tetragonal WMoRuRh [P4/mmm, tetragonal], (2,2) superlattice by PET-OMat-S (machine-learned potential) -> bulk modulus 270 GPa
monoclinic BaSrCaMgCd$_2$Sb$_2$As$_2$ [Cm, monoclinic], (1,1) superlattice by MACE-MPA-0 (machine-learned potential) -> bulk modulus 39 GPa
orthorhombic Co$_2$Ni [Pnma, orthorhombic] by SevenNet-0 (machine-learned potential) -> bulk modulus 162 GPa
3R-WSe2 [R3m] by rVV10 -> bulk modulus 51 GPa [expt.: WSe2 (P63/mmc): bulk modulus = 72 GPa]
wurtzite CdS [P63mc] by hybrid DFT (HSE06) -> bulk modulus 60 GPa [expt.: bulk modulus = 59 GPa (hexagonal, polycrystal, 293 K)]
orthorhombic MoWSiGe$_3$ [Amm2, orthorhombic], (1,1) superlattice by DFT (r2SCAN) -> bulk modulus 193 GPa
WMnO4 [Cmcm, #63] by MACE-MPA-0 (machine-learned potential) (remark: not the ground state) -> bulk modulus 35 GPa [expt.: WMnO4 (P2/c): bulk modulus = 131 GPa (single crystal, high-pressure single-crystal diffraction of Macavei and Schulz)]
rhombohedral Sc$_4$CuAuZnAl [R$\bar{3}$m, rhombohedral], (2,2) superlattice by MACE-MPA-0 (machine-learned potential) -> bulk modulus 76 GPa
tetragonal AlGaTe$_2$ [P4/mmm, tetragonal], (1,1) superlattice by DFT (PBEsol) -> bulk modulus 58 GPa
tetragonal In$_4$P$_2$AsSb [I$\bar{4}$, tetragonal] by GFN1-xTB (tight binding) -> bulk modulus 59 GPa
Ti4PdCu [Cmmm] by MACE-MPA-0 (machine-learned potential) -> bulk modulus 147 GPa
tetragonal FeRuSi$_4$ [P4/mmm, tetragonal], (1,1) superlattice by PET-OMat-S (machine-learned potential) -> bulk modulus 167 GPa
trigonal Bi$_2$O$_3$ [P$\bar{3}$m1, trigonal] by hybrid DFT (HSE06) -> bulk modulus 131 GPa [expt.: Bi2O3 (alpha, monoclinic, P21/c): bulk modulus = 85.4 GPa (powder, 300 K, high-pressure synchrotron XRD)]
monoclinic U$_2$CuNiP$_4$ [P2$_1$/m, monoclinic], (2,2) superlattice by PET-OMat-S (machine-learned potential) -> bulk modulus 127 GPa
Dy2VAsO8 [I-4m2], 1 + 1 superlattice by MACE-MPA-0 (machine-learned potential) -> bulk modulus 134 GPa
TaNbCo [P4/nbm], 2 + 2 superlattice by PET-OMat-S (machine-learned potential) -> bulk modulus 204 GPa
zinc-blende ScN by DFT (r2SCAN) -> bulk modulus 148 GPa [expt.: ScN (Fm-3m): bulk modulus = 221 GPa (powder, synchrotron XRD in a diamond anvil cell to 53.9 GPa)]
tetragonal WMoRu$_2$ [P4/mmm, tetragonal] by PET-OMat-S (machine-learned potential) -> bulk modulus 275 GPa
trigonal SrPbH$_2$O$_2$ClBr [P3m1, trigonal], (1,1) superlattice by MACE-MPA-0 (machine-learned potential) -> bulk modulus 37 GPa
orthorhombic InAl$_2$PSb$_2$ [Imm2, orthorhombic] by DFT (PBEsol) -> bulk modulus 58 GPa
monoclinic LiAgP$_2$ [Cc, monoclinic] by MACE-MPA-0 (machine-learned potential) (remark: doubtful) -> bulk modulus 47 GPa
trigonal TiCo$_2$AsP [P$\bar{3}$m1, trigonal], (2,2) superlattice by SevenNet-l3i5 (machine-learned potential) -> bulk modulus 151 GPa
MoCoRhGa [P4/nmm], 1 + 1 superlattice by PET-OMat-S (machine-learned potential) -> bulk modulus 203 GPa
tetragonal GdZr$_2$Pd$_2$ [I4/mmm, tetragonal] by PET-OMat-S (machine-learned potential) -> bulk modulus 98 GPa